First-principles data

Within HSE, an In-for-Sb substitution in PdPt2Sb2 (R-3m, No. 166) (1 in 14) is found to have a substitution energy E_sub of 0.2 eV.
The (10-11) surface of Zr6Fe7 (R-3m) (4.2 Å film) was studied in r²SCAN, where its near-Fermi-level density of states (DOS, window half-width ≈ 0.2 eV) equals 1.026 states/eV per atom, its spin polarization near the Fermi level equals -30.50 % and its maximum spin magnetic moment on a single atom equals 2.704 μ_B.
In the lab, SnS (orthorhombic monolayer, Pnma) shows an optical gap of 1.4 eV (monolayer, UV-visible absorption). Within LDA (VWN), a 2D slab of SnS (Cmc21, No. 36) (5 layers) is found to have a calculated VBM–CBM gap of 1.0 eV.
Within HSE, a (001) film of IrNiO4 (about 10 Å thick (on the ordered crystal's own axes), with S for the outermost O) (remark: doubtful: the cells may be in different spin or electronic states, so their differences needn't come from the stated change) is found to have an EA of 5.6 eV.
Within r²SCAN, NbMoIr3Co3 (Amm2) is found to have a net spin moment of 0.5 μ_B/atom.
Within HSE, the (11-20) surface of MgBiO3 (R-3) (5.6 Å film) is found to have a surface energy γ of 0.4 J/m^2.
Mn6Si3Ge (R3m) was studied in GGA-PBEsol, where its volume per atom equals 12 Å³/atom.
Within GGA-PBEsol, a Hg-for-Al substitution (site 2 of 3) in Ti4MoAl3 (P4/mmm, No. 123) (1 in 12) is found to have a near-Fermi-level density of states (DOS, window half-width ≈ 0.4 eV) of 0.796 states/eV per atom.
Within HSE, a (010) film of Sc3Sb2Te (about 12 Å thick ({110} on the underlying cubic axes), with As for the outermost Sb) is found to have a near-Fermi-level density of states (DOS, window half-width ≈ 0.2 eV) of 0.613 states/eV per atom.
The (101) surface of Sc4WRu5 (P4/mmm, No. 123) (12.3 Å film) was studied in OFR2 (remark: doubtful: it includes the strain energy of another functional's geometry), where its surface energy γ equals 2.5 J/m^2.
Within WC, a Nb-for-Zr substitution in YZrN2 (R-3m, No. 166) (1 in 7) is found to have a near-Fermi-level density of states (DOS, window half-width ≈ 0.4 eV) of 0.238 states/eV per atom.
A B-for-C substitution in MnC4N6 (P42/mnm, No. 136) (12.5% B) was studied in r2SCAN+rVV10 (remark: not the ground state; doubtful: it relaxed to a cell whose proportions differ from the given one's by over 8%), where its total spin magnetic moment of the cell equals 9 μ_B and its maximum spin magnetic moment on a single atom equals 4.308 μ_B.
Within mBEEF, Ca2WO5 (C2, No. 5) is found to have a volume per atom of 16 Å³/atom.
A neutral vacancy on the Ti sublattice (next to 2 C and 4 N) in Ti4CrCN4 (C2/m, No. 12) (30-atom cell, from the pure elements) was studied in r²SCAN (remark: not the ground state), where its formation enthalpy equals 4.4 eV.
Sc2AgGa (P4/mmm, No. 123) was studied in HSE12s, where its near-Fermi-level density of states (DOS, window half-width ≈ 0.4 eV) equals 0.498 states/eV per atom.
Within SevenNet-0 (machine-learned potential), Sn4Ge4SeSTe6 (P-1, No. 2) is found to have a ΘD (elastic) of 222.1 K.
In the lab, TaPd3 (I4/mmm) shows a volume of 15.01 Å³/atom (diffraction). TaPd3 (Pmmn) was studied in r²SCAN, where its volume per atom equals 15 Å³/atom.
A S-for-P substitution in AgIn3P2Te2 (P-4m2, No. 115) (1 in 8) was studied in mBEEF, where its calculated highest occupied to lowest unoccupied eigenvalue gap equals 0.000 eV.
The (11-20) surface of Sc4ZnC2Bi (P-6m2, No. 187) (6.7 Å film) was studied in r²SCAN, where its E_vac − EF equals 3.0 eV.
Ti substituting for Nb in NbWCo4 (P-3m1) (1 in 6) was studied in HSE (remark: doubtful: it includes the strain energy of another functional's geometry), where its substitution energy E_sub equals -0.3 eV.
Within r²SCAN, the (010) surface of Sr2CaP4 (Fdd2, No. 43) (12.8 Å film) is found to have an ionization potential of 3.4 eV.
Within HSE, a Pt-for-Ir substitution in SrRu2IrGa4 (R-3m, No. 166) (1 in 4) is found to have a substitution energy E_sub of -0.5 eV.
Within HLE17, an As-for-Ge substitution in a sheet of GeSbTe3 (25% As) (remark: doubtful) is found to have a near-Fermi-level density of states (DOS, window half-width ≈ 0.4 eV) of 0.542 states/eV per atom.
Mg2CdO3 (Cc, No. 9) was studied in r²SCAN, where its E_f equals -2.3 eV per atom.
The (11-20) surface of BaLaPd2Ga2 (P-3m1, No. 164) (4.5 Å film) was studied in BEEF-vdW, where its E_vac − EF equals 3.3 eV.
Within TM, an Ag-for-Ir substitution (next to 4 Ir and 8 Ta) in Ta3WIr4 (Pmmm, No. 47) (1 in 16) (remark: doubtful: it includes the strain energy of another functional's geometry) is found to have a substitution energy E_sub of 1.9 eV.
The (100) surface of LaAg2Zn2 (I4/mmm) (4.3 Å film) was studied in r2SCAN+SOC, where its surface energy γ equals 1.0 J/m^2.
Ba4PbTe5 (I4/mmm, No. 139) was studied in HSE, where its calculated VBM–CBM gap equals 2.0 eV.
Y2SiI2 (R-3m, No. 166) was studied in LDA, where its volume per atom equals 30 Å³/atom.
Within GGA-PBEsol, Pt7ZnCu (P312, No. 149) is found to have a polycrystalline longitudinal sound velocity of 4.410 km/s, a transverse wave speed cT in a polycrystalline solid of 2.110 km/s and a ΘD (elastic) of 289.8 K.
The (001) surface of YPo (Fm-3m, No. 225) (9.4 Å film) was studied in r2SCAN+rVV10, where its near-Fermi-level density of states (DOS, window half-width ≈ 0.2 eV) equals 0.527 states/eV per atom.
Within MACE-MPA-0 (machine-learned potential), a neutral Mg-on-Cr antisite in MgCr2Te4 (Fd-3m, No. 227) (28-atom cell, from the pure elements) is found to have a formation enthalpy of -0.9 eV.